Calculated properties

[DFT (PBEsol)] CuAu₂AgIn in P3m1, #156: min. optical phonon freq. at Γ (imag. as negative) = 48.62 cm⁻¹
[MACE-MPA-0 (machine-learned potential)] TaMoCo₂ in Cmmm, #65: min. optical phonon freq. at Γ (imag. as negative) = 47.28 cm⁻¹
[SevenNet-l3i5 (machine-learned potential)] Be2CdZn2Te5 in R3m: min. optical phonon freq. at Γ (imag. as negative) = 25.94 cm⁻¹
[DFT (PBEsol)] rutile germanium oxide in P4₂/mnm, #136, +2% uniaxial strain along [110], other dimensions held: min. optical phonon freq. at Γ (imag. as negative) = 156.1 cm⁻¹, average electronic part of the relative permittivity = 4.506, isotropically averaged refractive index n(λ → ∞) = 2.123 [experimental value: unstrained GeO2 (P42/mnm): electronic permittivity 4.1 (in the basal plane); unstrained GeO2 (tetragonal, rutile, P42/mnm): refractive index 2.05]
[DFT (PBEsol)] LuBiO₄ in C2/c, #15, on the lattice of ScBiO4: min. optical phonon freq. at Γ (imag. as negative) = 76.09 cm⁻¹
[DFT (r2SCAN)] Ga2BAs3 in Imm2: min. optical phonon freq. at Γ (imag. as negative) = 85.17 cm⁻¹, average κL at room temperature = 36.76 W m-1 K-1, isotropic average of the lattice thermal conductivity tensor at room temperature in the absence of isotopic disorder = 37.86 W m-1 K-1
[DFT (PBEsol)] ZnIrF₆ in R-3, #148: min. optical phonon freq. at Γ (imag. as negative) = 125.0 cm⁻¹
[DFT (PBEsol)] Cd₄Zn₃S₅Te₂ in R3m, #160, +0.5% biaxial strain in the (0001) plane: min. optical phonon freq. at Γ (imag. as negative) = 17.43 cm⁻¹
[DFT (r2SCAN)] ordered AlAs₀.₇₅Sb₀.₂₅ in Pmm2, #25, at 4.5 GPa: min. optical phonon freq. at Γ (imag. as negative) = 68.08 cm⁻¹, average κL at room temperature = 50.89 W m-1 K-1, isotropic average of the lattice thermal conductivity tensor at room temperature in the absence of isotopic disorder = 51.57 W m-1 K-1
[DFT (PBEsol)] Pb₃Ge₂Sn in Imm2, #44: min. optical phonon freq. at Γ (imag. as negative) = 11.49 cm⁻¹
[DFT (r2SCAN)] Ni2PtMn in P4/mmm: min. optical phonon freq. at Γ (imag. as negative) = 159.3 cm⁻¹
[DFT (r2SCAN)] CaNi₄O₈ in R-3m, #166, -1.5% uniaxial strain along [0001], other dimensions held: min. optical phonon freq. at Γ (imag. as negative) = 148.7 cm⁻¹
[DFT (PBEsol)] Cu3N in Pm-3m: min. optical phonon freq. at Γ (imag. as negative) = 89.11 cm⁻¹
[hybrid DFT (HSE06)] SrYIn4 in I-4m2: min. optical phonon freq. at Γ (imag. as negative) = -39.89 cm⁻¹
[optB88-vdW] delafossite ScCuO2 in R-3m, +1.5% biaxial strain in the (11-20) plane: min. optical phonon freq. at Γ (imag. as negative) = 131.4 cm⁻¹
[PBEsol+D3] AuIn₂ in Fm-3m, #225: min. optical phonon freq. at Γ (imag. as negative) = 124.1 cm⁻¹